Simulation summary

Calculations on YInN2 (P4/nmm) (+0.75% biaxial strain in the (001) plane) with DFT (PBE) (remark: doubtful) yield a static permittivity of 98.8.
With HSEsol, we obtain for ordered W0.5Mo0.5Te2 (P-6m2) a computed smallest direct gap of 1.294 eV.
In experiments on unstrained ZnS (2H, P63mc), the band gap is 3.91 eV (2 K, gap at Gamma). Calculations on wurtzite ZnS (P63mc) (+2.25% uniaxial strain along [0001]) with DFT (r2SCAN) yield a computed smallest direct gap of 2.659 eV.
With DFT (PBEsol), we obtain for Hg2PBr (R3m) (on the lattice of Hg2PCl) a density of states within about 0.2 eV of the Fermi level of 0.129 states/eV per atom.
With DFT (PBE), we obtain for HfTi3AlN3 (P-6m2) (+2% uniaxial strain along [11-20]) a density of states within about 0.4 eV of the Fermi level of 0.293 states/eV per atom.
Calculations on CoFe (P-6m2) (+4.5% shear strain between [0001] and [11-20]) with PET-OMat-S (machine-learned potential) (remark: not the ground state) yield an energy relative to the unstrained cell of 7.750 meV/atom and a shear stress of 4.929 GPa.
Experiment gives InSb (F-43m) a shear modulus of 23 GPa (isotropic average), a Young's modulus of 61.9 GPa (zincblende, isotropic polycrystal average), a C11 of 67 GPa (zincblende, single crystal, 298 K, adiabatic), a C12 of 36.7 GPa (single crystal, 298 K, adiabatic), a C44 of 30.2 GPa (ZnS type, single crystal, adiabatic) and a Poisson's ratio of 0.27 (sphalerite). With DFT (r2SCAN), we obtain for InSb a shear modulus (Hill average) of 22.57 GPa, a Young's modulus (Hill average) of 57.73 GPa, an elastic constant C11 of 63.63 GPa, an elastic constant C12 of 33.47 GPa, an elastic constant C44 of 29.58 GPa and a Poisson's ratio (Hill average) of 0.279.
Calculations on In3Ga3WO12 (R3) (-2% biaxial strain in the (0001) plane) with PET-OMat-S (machine-learned potential) yield an energy relative to the unstrained cell of 4.636 meV/atom and a mean in-plane stress, positive in tension of -3.251 GPa.
When unstrained C (diamond, Fd-3m) is measured, the highest zone-centre phonon is 1332 cm⁻¹ (single crystal, T2g, Raman). Calculations on C (R-3m) (-1% uniaxial strain along [11-20]) with rVV10 (remark: without LO-TO splitting) yield a top optical phonon of 1595 cm-1.
As measured, SnO2 (P42/mnm) has a volume of 11.92 Å³/atom (diffraction). With PET-OMAD-S+D3(BJ) (machine-learned potential), we obtain for rutile SnO2 a volume of 12.0 Å³/atom.
With DFT (LDA), we obtain for PbSnSSe (P4/mmm) (+1% uniaxial strain along [110]) (remark: without LO-TO splitting) a top optical phonon of 118 cm-1.
Calculations on CdMg3S2Se2 (Cmm2) (+1.5% biaxial strain in the (001) plane) with PET-OMAD-S (machine-learned potential) yield an energy relative to the unstrained cell of 1.419 meV/atom and a mean in-plane stress, positive in tension of 0.596 GPa.
With WC, we obtain for PbGeI4 (C2/m) a volume of 36.6 Å³/atom.
Calculations on SrPbTi2O6 (P4/mmm) (+1.5% biaxial strain in the (001) plane) with PET-MAD-S 1.6 (machine-learned potential) yield an energy relative to the unstrained cell of 5.637 meV/atom and a mean in-plane stress, positive in tension of 4.871 GPa.
With HSE06@PBE, we obtain for ordered Cd0.5Zn0.5S (P3m1) a computed band gap of 2.44 eV.
Calculations on ZrAlB4 (Pmmm) (+2% biaxial strain in the (001) plane, other dimensions held) with DFT (LDA) (remark: without LO-TO splitting) yield a top optical phonon of 935 cm-1.
In experiments on TaS2 (R3m), a = 3.34 Å (6R). In experiments on TaS2 (hexagonal), the density is 6.86 g/cm³ (298 K). With PBE+D3(BJ), we obtain for 6R-TaS2 (R3m) (started as R3m (form 2)) a density of 7.352 g/cm³, a mean distance to the nearest neighbour of 2.465 Å, a lattice constant a of 3.316 Å, a lattice constant c of 34.88 Å and a shortest distance from Ta to another atom of 2.462 Å.
Calculations on CuScF4 (R-3m) with DFT (r2SCAN) yield a mean electron mass of 0.60 m_e.
Calculations on ordered Al0.2Sc0.8N (R-3m) with PET-OMat-S (machine-learned potential) yield a volume of 10.9 Å³/atom.
With DFT (PBE), we obtain for ZrWGe (P3m1) a density of 10.16 g/cm³, a mean distance to the nearest neighbour of 2.651 Å, a lattice constant a of 3.357 Å, a lattice constant c of 5.822 Å and a mean distance from the Ge site to its 6 nearest neighbours of 2.687 Å.
With DFT (PBE), we obtain for La2MnN2Cl2 (I4/mmm) a density of states within about 0.2 eV of the Fermi level of 0.381 states/eV per atom, a spin polarisation near the Fermi level of -73.07 % and a largest spin moment on one atom of 3.269 μB.
Calculations on B2 NiMn (Pm-3m) with DFT (PBE) yield a net moment of 2.20 μB/atom.
With PBE+D3(BJ), we obtain for AlCl3 (C2/m) (-1.2% biaxial strain in the (001) plane) (remark: without LO-TO splitting) a top optical phonon of 450 cm-1.
Calculations on Li2TaO2 (C2/m) with DFT (PBEsol) yield a mean distance from the Ta site to its 6 nearest neighbours of 2.304 Å.